Computed values

Compound & Symmetry & System & Method & Remark & Result & experimental value \\
\hline
pyrite-type zinc diselenide & - & (1 1 0) slab, 4.5 Å thin film & HSE06 & - & theoretical minimum direct band gap 2.206 eV & - \\
rhombohedral lanthanum aluminate & R-3c & (11-20) slab, 10.7 Å thin film & PW91 & - & theoretical energy gap 3.83 eV & bulk LaAlO3 (R-3c): band gap 5.6 eV (single crystal, optical measurement) \\
Cd2MgHgS2Te2 & Cm & - & r2SCAN & - & theoretical energy gap 0.48 eV & - \\
alpha-tin monoxide & - & two-dimensional structure, thickness of 2 layers & optB88-vdW & - & cleavage energy 0.48 J/m² & - \\
monoclinic indium monoselenide & - & - & PET-OMAD-S+D3(BJ) (machine-learned potential) & doubtful: it relaxed to a cell whose proportions differ from the given one's by over 8% & average volume per atom 23.8 Å3/atom & - \\
chalcopyrite cadmium germanium arsenide & - & (1 1 0) slab, 12.6 Å thin film & HSEsol & - & E_vac − E_CBM 4.23 eV & - \\
chalcopyrite-type CuPN2 & - & (1 1 0) slab, 6.2 Å thin film & PBE+D3(BJ) & - & E_vac − E_CBM 4.05 eV & - \\
orthorhombic platinum silicide & Pnma & (0 1 0) slab, 9.1 Å thin film & PBE & - & density of states N(E) averaged over approximately EF ± 0.2 eV 0.373 states/eV per atom & - \\
silver copper sulfide (AgCuS) & Cmcm & (0 1 0) slab, 6.7 Å thin film & LDA & - & theoretical minimum direct band gap 1.017 eV & bulk AgCuS (room-temperature orthorhombic (beta), Cmc21): band gap 1.25 eV (powder, 300 K, diffuse reflectance) \\
Mo2V2Se3Te5 & Pm & - & PBE+D3(BJ) & - & enthalpy of formation -0.38 eV/atom & - \\
nickel (Ni) & Fm-3m & - & LDA & - & a 3.423 angstrom; ρ_calc 9.723 g cm⁻³; avg. NN distance rNN 2.420 angstrom; shortest interatomic contact 2.420 angstrom & a = 3.52 Å (cubic, 300 K), density 8.8 g/cm³ (fcc, 298 K) \\
ferroelectric lithium tantalate & R3c & (11-20) slab, 7.7 Å thin film & r2SCAN & - & ionization potential (IP) 7.32 eV & - \\
TiNbC & P3m1 & - & PET-MAD-S 1.6 (machine-learned potential) & doubtful: the cell is unstable against strain in DFT & elastic stiffness coefficient c44 20.42 GPa; Voigt-Reuss-Hill Poisson ratio ν_VRH 0.380; longitudinal wave velocity of the polycrystalline aggregate 5.994 km s⁻¹; isotropic aggregate VS 2.636 km s⁻¹; θD from elastic constants 371.1 K & - \\
WC-type NbN & P-6m2 & (11-20) surface, 5.9 Å film & PBE & - & avg. NN distance rNN 2.118 angstrom; slab thickness between the outermost nuclei 4.233 angstrom; shortest interatomic contact 2.056 angstrom & - \\
alpha-SnSe & Pnma & sheet, 4 layers & HSE06 & doubtful: the step to a band edge, which was taken from another method's bands, may not hold here & theoretical energy gap 1.20 eV & SnSe (alpha phase, Pnma): band gap 1.4 eV (few layers, film, 6 layers, 4.2 K, scanning tunneling spectroscopy) \\
BiSbSeTe2 & R3m & two-dimensional structure, thickness of 3 layers & PBE+D3(BJ) & doubtful: the gap is so narrow that the bands may be inverted & average electron effective mass 0.14 m0 & - \\